PBE+U gives hexagonal RbKCrF$_6$ (P6$_3$mc) an E$_{form}$ of -2.97 eV per atom.

DFT-r2SCAN predicts that cubic CoSn (Pm$\bar{3}$m) has a cell volume per atom of 15.4 Å^3/atom.

DFT-PBE gives monoclinic NaCrTeS$_4$ (P2/m) (-4.5% [010] uniaxial strain, lateral dimensions fixed) a magnetization M of 0.43 Bohr magnetons per atom.

MACE-MPA-0 (machine-learned potential) predicts that hexagonal SrMg$_3$ (P6$_3$/mmc) ((0001) biaxial strain, ε$_∥$ = +2.25%, ε$_⊥$ = 0) has a ΔE vs. the undeformed cell of 3.803 meV per atom and a direction-averaged in-plane stress σ$_{ip}$ (positive for tension) of 0.858 GPa.

DFT-PBE gives ZrMoN2 (R-3m) (-0.75% biaxial strain in the (10-10) plane) a (10$\bar{1}$0) out-of-plane strain of 0.846 %.

DFT-HSE06 predicts that a sheet of Hf2S2SeTe (remark: doubtful: the step to a band edge, which was taken from another method's bands, may not hold here) has an ionization potential (IP) of 5.32 eV.

PBE+D3(BJ) gives orthorhombic AuGaF$_4$ (Cmmm) (using the AuScF$_4$ cell parameters) an average electron effective mass of 0.57 m_0.

WC gives orthorhombic CsAuCuBr$_3$ (Ama2) an E$_{form}$ of -0.91 eV per atom.

SevenNet-l3i5 (machine-learned potential) predicts that HgZnS2 (P3m1) (-1.5% uniaxial strain along [11-20]) (remark: without LO-TO splitting) has a highest phonon wavenumber at q = 0 (without LO–TO splitting) of 311 1/cm.

DFT-PBEsol gives orthorhombic CoNbO$_4$ (Cmmm) (at 15 GPa) a unit cell dimension a of 6.209 Å, a unit-cell edge length b of 6.272 Å, a unit-cell parameter c of 2.933 Å, a mass density of 6.276 g/cm3, a ⟨d$_{NN}$⟩ of 1.865 Å and a shortest Co–neighbor distance in the first coordination shell of 1.835 Å.

revPBE predicts that tetragonal BaMnPBi (I4/mmm) (remark: doubtful: it includes the strain energy of another functional's geometry) has an E$_{form}$ of -0.62 eV per atom.

Experiment gives CoAl2O4 (Fd-3m) a band gap of 3.9 eV (powder, nanostructure, diffuse reflectance). optB88-vdW gives CoAl2O4 (Fd-3m) (-3.6% uniaxial strain along [110]) a computed electronic band gap of 0.81 eV.

DFT-r2SCAN gives rhombohedral PtCu$_6$ (R$\bar{3}$m) ((0001) biaxial strain, ε = -1%) a DOS within ~0.2 eV of E$_F$ of 0.311 states/eV per atom, a ΔE vs. the undeformed cell of 2.838 meV per atom and a direction-averaged in-plane stress σ$_{ip}$ (positive for tension) of -3.454 GPa.

MACE-MPA-0 (machine-learned potential) gives tetragonal Ba$_2$TaTiO$_6$ (P4/mmm) a softest optical mode frequency at q = 0 (negative if unstable) of 96.76 1/cm.

PBE+D3(BJ) predicts that Ta3NbS7Se (P3m1) (-3% biaxial strain in the (0001) plane) (remark: doubtful) has a DOS within ~0.4 eV of E$_F$ of 0.631 states/eV per atom.

DFT-PBE gives Ba3ZrTi2O9 (Cmmm) a longest O bond length in the first coordination shell of 2.126 Å.

DFT-PBE predicts that monoclinic ordered Hf$_{0.125}$Ti$_{0.875}$Si$_{0.875}$Ge$_{0.125}$ (Pm) ((001) biaxial strain, ε$_∥$ = +4.5%, ε$_⊥$ = 0) has a DOS within ~0.4 eV of E$_F$ of 0.486 states/eV per atom.

r2SCAN0 predicts that rhombohedral PbZnSeTe (R3m) (using the CdZnSeTe cell parameters) has a computed electronic band gap of 1.57 eV.

PBE+D3(BJ) gives orthorhombic MoReS$_4$ (Pmma) a DOS within ~0.4 eV of E$_F$ of 0.414 states/eV per atom.

DFT-PBEsol predicts that a two-dimensional (2D) nanosheet of SnBiSbS$_4$ (remark: doubtful) has an ionization potential (IP) of 5.79 eV.

PBEsol+D3(BJ) gives cubic Li$_2$AgSn (F$\bar{4}$3m) (at 20 GPa) a computed electronic band gap of 0.00 eV.

DFT-r2SCAN predicts that tetragonal Sr$_2$MgWO$_6$ (I4/m) ((001) biaxial strain, ε = -3%) has a softest optical mode frequency at q = 0 (negative if unstable) of 113.2 1/cm, a mean high-frequency relative permittivity of 4.082, a polarization-averaged long-wavelength refractive index of 2.020 and a refractive index difference n$_e$ − n$_o$ of 0.019.

DFT (LDA) gives monoclinic SbBN$_2$ (C2/m) (remark: doubtful: it includes the strain energy of another functional's geometry) an E$_{form}$ of -0.20 eV per atom.

DFT-PBE predicts that Pb2TiSnO6 (Pmm2) (+0.5% biaxial strain in the (010) plane) has a longest O bond length in the first coordination shell of 2.267 Å and a (010) out-of-plane strain of -0.354 %.